DFT results

Within r2SCAN+SOC, WMo3C4 (Pmm2) is found to have a volume of 10.4 Å³/atom. InSc2Mg (No. 63) was studied in PET-OMAD-S (machine-learned potential), where its volume equals 21.8 Å³/atom. Within r²SCAN, Ga4PN3 (No. 8) is found to have a volume of 13.4 Å³/atom. InAl2Co3Ir3Sc3 (No. 44) was studied in PBEsol, where its volume equals 14.4 Å³/atom. Experimentally, unstrained CeO2 (Fm-3m) has a volume of 13.20 Å³/atom (diffraction). ceria (CeO2) (Fm-3m) (+1.5% biaxial strain in the (111) plane) was studied in PBEsol+D3(BJ), where its volume equals 13.1 Å³/atom. Within r²SCAN, AuBaH3 (No. 160) is found to have a volume of 16.3 Å³/atom. Within r²SCAN, ScLa2 (No. 63) is found to have a volume of 33.2 Å³/atom. Within PBEsol, InAuCu (No. 74) is found to have a volume of 18.7 Å³/atom. Within r²SCAN, GaAl3N4 (P-43m) (+0.75% biaxial strain in the (111) plane) is found to have a volume of 10.8 Å³/atom. As measured, Ti2N (I41/amd) at ambient pressure has a volume of 12.58 Å³/atom (diffraction). Within PBEsol, dititanium nitride (No. 166) (pressure: 8 GPa) is found to have a volume of 11.7 Å³/atom. Within PET-OMat-S+D3(BJ) (machine-learned potential), Mg5S3SeTe (No. 44) is found to have a volume of 24.8 Å³/atom. V5Ni (Cmmm) (at 3 GPa) was studied in HISS, where its volume equals 12.3 Å³/atom. Within rigid-ion Morse (force field), Sc2Ba2O5 (No. 123) is found to have a volume of 15.9 Å³/atom. In2CuLiTe4 (No. 121) was studied in r²SCAN, where its volume equals 31.6 Å³/atom. Al2GaInSb4 (No. 82) was studied in PBEsol, where its volume equals 30.3 Å³/atom. Within r²SCAN, B2Al5As4Sb3 (R3m) is found to have a volume of 22.7 Å³/atom. When VB (Cmcm) is measured, the volume is 9.43 Å³/atom (diffraction). vanadium monoboride (No. 62) was studied in PBEsol, where its volume equals 8.9 Å³/atom. Within PBEsol, K2Pd2PtTe4 (C2/m) is found to have a volume of 29.4 Å³/atom. Within PBEsol, WInAlO6 (No. 149) (under biaxial strain of +2% in the (10-10) plane) is found to have a volume of 10.8 Å³/atom. Within WC, HfPtZn2 (F-43m) is found to have a volume of 15.5 Å³/atom. GaZn2AgSe4 (No. 121) (under uniaxial strain of +2.4% in the [110] direction) was studied in PBEsol, where its volume equals 23.5 Å³/atom. Within MACE-MPA-0 (machine-learned potential), PtPd3Si2 (No. 122) is found to have a volume of 15.7 Å³/atom. Within PET-MAD-S 1.6 (machine-learned potential), Zn3TeO2 (No. 36) is found to have a volume of 15.8 Å³/atom. GeSiC2 (P-4m2) (+1% biaxial strain in the (001) plane) was studied in mBEEF, where its volume equals 11.1 Å³/atom.